Calculated properties

1. In2BaO4 (P6322): DFT-HSE06 calculated density 5.269 g cm⁻³, average nearest-neighbour interatomic distance 2.149 Å, lattice parameter a 5.772 Å, length of lattice vector c 9.414 Å, average of the 4 shortest interatomic distances from the In site 2.030 Å
2. Hg2WO4 (mercurous tungstate) (C2/c): DFT-r2SCAN calculated density 9.394 g cm⁻³, average nearest-neighbour interatomic distance 1.922 Å, lattice parameter a 8.793 Å, length of lattice vector b 11.67 Å, length of lattice vector c 4.934 Å, cell angle beta (conventional cell) 115.0 deg [lab value: a = 8.73, b = 11.476, c = 4.932 Å (diffraction cell quoted from ICSD 90085, on the paper's own axes)]